formula	symmetry	system	functional	remark	result	measured
Nb1 O8 Ti3	Pmm2, No. 25	-	r²SCAN	-	cell length a 3.858 Å; unit cell dimension b 6.075 Å; c lattice constant 8.946 Å; theoretical density 2.887 g/cm^3; ⟨d_NN⟩ 1.873 Å; shortest O–neighbor distance in the first coordination shell 1.794 Å	-
ordered Hf0.75Ti0.25Te2	P2/m, No. 10	(001) in-plane biaxial strain of +1.5%	PBE+D3(BJ)	-	V/N 28.2 Å^3/atom	-
ordered Hf0.5Zr0.5SnSe4	-	two-dimensional crystal, uniaxial Δa/a_0 = +1.2%, with a the shortest lattice vector	optB88-vdW	-	energy difference ΔE with respect to the unstrained lattice 1.163 meV atom⁻¹; uniaxial stress (tension positive) 0.660 N/m	-
ordered BaZr0.5Ti0.5O3	P4/mmm, No. 123	(001) in-plane biaxial strain of -2%	rigid-ion Morse (force field)	-	V/N 13.4 Å^3/atom	-
K4 P2 Zn1	C2221, No. 20	(001) in-plane biaxial strain of +1.5%	HSE06@PBE	-	calculated smallest valence-to-conduction band gap at the same k-point 1.752 eV	-
Al1 C2 N1	Pmm2, No. 25	-	PBEsol	without LO-TO splitting	highest optical phonon frequency at Γ 1014 cm^-1	-
Ge2 In1 Sc1 Te5	P3m1, No. 156	-	MS2	-	density of states N(E) averaged over approximately E_F ± 0.2 eV 0.396 states/eV per atom	-
Mo1 Nb1 Se8 Ta2	Imm2, No. 44	(010) in-plane biaxial strain of +2.4%	PBE+D3(BJ)	-	largest Mo–ligand distance in the first coordination shell 2.567 Å; out-of-plane strain ε_⊥ for the (010) orientation -0.852 %	-
Ge2 Pd1 Pt1	P21/m, No. 11	-	PBEsol	-	shortest Pd–neighbor distance in the first coordination shell 2.481 Å; largest Pd–ligand distance in the first coordination shell 2.963 Å	-
Pt1 S4 Sn1	C2/m, No. 12	(100) in-plane biaxial strain of +2%	GW (G₀W₀@PBE)	-	calculated smallest valence-to-conduction band gap at the same k-point 1.748 eV	-
CdI2-type cobalt(II) bromide	-	-	rVV10	without LO-TO splitting	highest optical phonon frequency at Γ 175 cm^-1	-
CsCl-type InRh	Pm-3m, No. 221	-	AM05	without LO-TO splitting	highest optical phonon frequency at Γ 181 cm^-1	-
rock-salt sodium chloride	-	-	GW (G₀W₀@PBE)	-	calculated band-gap energy 8.14 eV	band gap = 8.5 eV (NaCl structure, approximate value)
Mg3Cd2O5	Immm	+3% biaxial strain in the (001) plane	PBEsol	-	V/N 11.3 Å^3/atom	-
C1 N1 Nb1 Ta1	R3m, No. 160	-	revTPSS	-	calculated band-gap energy 0.00 eV	-
ordered Zr0.5Ti0.5O2	I-4m2, No. 119	-	HSEsol	-	calculated smallest valence-to-conduction band gap at the same k-point 4.050 eV	Zr0.5Ti0.5O2 (alloy, Pbcn): band gap = 3.65 eV (diffuse reflectance at room temperature)
Mn2 O5 Sr2	P4/mmm, No. 123	antiferromagnetic order between adjacent (100) planes	LDA	-	calculated band-gap energy 0.00 eV	-
C1 Mo2 P3 Ru2	P3m1, No. 156	-	LDA	-	density of states N(E) averaged over approximately E_F ± 0.2 eV 0.647 states/eV per atom	-
MoAlN2	P3m1	-	PBE	-	θ_D from elastic constants 544.3 K	-
Ruddlesden-Popper Sr2ZrO4	I4/mmm, No. 139	(001) in-plane biaxial strain of +0.8%	r²SCAN	doubtful	CBM effective mass 0.55 m0	-
Ag1 As1 Sr1	P63/mmc, No. 194	-	r²SCAN	-	V/N 25.0 Å^3/atom	volume = 24.55 Å³/atom (diffraction)
ordered In0.75Al0.25As	Pmmm, No. 47	-	LDA	-	density of states N(E) averaged over approximately E_F ± 0.2 eV 0.361 states/eV per atom	-
S6 Ti1 V1 Zr1	-	two-dimensional crystal	PBEsol	-	E_vac − E_F 5.92 eV	-
As1 Br1 Ga2	R3m, No. 160	-	PBE0@PBE	-	calculated smallest valence-to-conduction band gap at the same k-point 2.393 eV	-